Simulation summary

Calculations on cubic LiIn (1 1 0) [Pm-3m, #221] (18.9 Å thin film) with DFT-LDA yield a density of states within about 0.2 eV of the Fermi level of 0.341 states/eV per atom. With MACE-MPA-0 (machine-learned potential), we obtain for cubic Sr2ZrSnO6 [Fm-3m, #225] a shear modulus (Hill average) of 85.66 GPa, a Young's modulus (Hill average) of 215.4 GPa, an elastic constant C11 of 292.1 GPa, an elastic constant C12 of 76.02 GPa, an elastic constant C44 of 73.32 GPa and a Poisson's ratio (Hill average) of 0.258. Calculations on the (111) surface of L12 Pd3Sn [Pm-3m] (11.7 Å film) with GGA-PBE yield a surface energy of 1.12 J/m2. Calculations on orthorhombic Li3NbTe2S2 [Cmm2, #35] with GGA-PBE yield a formation energy of -0.97 eV/atom. Calculations on orthorhombic Ba2Si3Ge (0 1 0) [Imm2, #44] (9.4 Å thin film) with GGA-PBEsol yield a mean distance to the nearest neighbour of 2.661 Å, a distance between the film's outermost nuclei of 7.190 Å and a shortest distance between two atoms of 2.325 Å. Calculations on orthorhombic TaTiSi2 (1 0 0) [Cmmm, #65] (5.4 Å thin film) with revPBE (remark: doubtful: it includes the strain energy of another functional's geometry) yield a surface energy of 1.84 J/m2. With GGA-PBEsol, we obtain for strontium incorporated on the rubidium sublattice in cubic CsRbSb2O6 [Fm-3m, #225] (1-in-4 replacement) a substitution energy of -5.01 eV. With DFT-LDA, we obtain for an isolated sheet of 2H-WS2 (2L) a computed band gap of 1.38 eV. Experimentally, WS2 (2H monolayer, P63/mmc) has an optical gap of 1.95 eV (monolayer, film, 280 K, photoluminescence). With HSE06@PBE, we obtain for neutral bismuth on the antimony site (site 1 of 2) in monoclinic Bi2Sb2Se3Te3 [Cm, #8] (supercell of 30 atoms) a computed widest gap near the Fermi level of 0.276 eV and a computed gap between filled and empty levels of 0.276 eV. Calculations on BaSrLa2Cu2B2O10 [P4] with GGA-PBEsol yield a density of states within about 0.4 eV of the Fermi level of 0.100 states/eV per atom and an energy of mixing from BaLaCuBO5 and SrLaCuBO5 in the P4bm structure of 0.808 meV/atom. With DFT-LDA, we obtain for the (001) surface of scheelite-type RbTcO4 [I41/a] (13.1 Å film) (remark: doubtful: it includes the strain energy of another functional's geometry) a surface energy of 0.22 J/m2. With PET-MAD-S 1.6+D3(BJ) (machine-learned potential), we obtain for monoclinic InGaSeTe [Cm, #8] a volume of 29.9 Å³/atom. Calculations on germanium incorporated on the nitrogen sublattice (next to 3 Ga and 3 Sc) in trigonal YScGaN3 [P3m1, #156] (1-in-12 replacement) with GGA-PBE yield a lattice constant a of 3.389 Å, a lattice constant c of 7.925 Å, a mean distance from the doped site to its 6 nearest neighbours of 2.564 Å and a change in volume per atom of 9.616 %. With GGA-PBEsol, we obtain for orthorhombic Ba2Sr2BiSb [Imm2, #44] a density of states within about 0.4 eV of the Fermi level of 0.506 states/eV per atom and an energy of mixing from Ba4BiSb and Sr4BiSb in the I4mm structure of 15.99 meV/atom. With GGA-PBE, we obtain for orthorhombic TiO2 [Pnma, #62] a computed smallest direct gap of 3.183 eV. In the lab, TiO2 (anatase, I41/amd) shows a smallest direct gap of 3.98 eV (experiment quoted from earlier work). Calculations on L11 CuNi [R-3m, #166] with MACE-MPA-0 (machine-learned potential) yield a formation energy of 0.02 eV/atom. With GGA-PBEsol, we obtain for a sheet of Bi2Br5Cl (remark: doubtful: the cell and its end members may not have kept one structure) an energy of mixing from BiBr3 and BiCl3 as such sheets of 0.542 meV/atom. With r2SCAN+rVV10, we obtain for an isolated sheet of orthorhombic Sb2Se3 [Pnma, #62] (2L) an electron affinity of 4.22 eV. In the lab, Sb2Se3 (Pnma) shows an electron affinity of 4.15 eV. Calculations on monoclinic NiCu4 [C2/m, #12] with PW91 yield a computed band gap of 0.00 eV. Experiment gives Cu0.8Ni0.2 (alloy) a band gap of 0 eV (metallic, no gap). Calculations on an isolated sheet of monoclinic Bi2InSbTe3Se3 [Cm, #8] (1-layer) with PBE+D3(BJ) (remark: doubtful) yield an ionization potential of 5.37 eV. With r²SCAN, we obtain for the (101) surface of TiSb2 [I4/mcm] (4.3 Å film) a mean distance to the nearest neighbour of 2.773 Å, a distance between the film's outermost nuclei of 3.474 Å and a shortest distance between two atoms of 2.772 Å. With GGA-PBE, we obtain for the (100) surface of SnMgO2 [P4/nmm] (6.2 Å film) a mean distance to the nearest neighbour of 2.022 Å, a distance between the film's outermost nuclei of 5.580 Å and a shortest distance between two atoms of 1.882 Å. Calculations on orthorhombic Cd4HgTe3Se2 [Imm2, #44] with GGA-PBEsol yield an energy of mixing from Cd4HgTe5 and Cd4HgSe5 in the Imm2 structure of 10.73 meV/atom. Calculations on tetragonal HfTiO4 (1 0 0) [I-4m2, #119] (3.9 Å thin film) with GGA-PBEsol yield an ionization potential of 7.22 eV.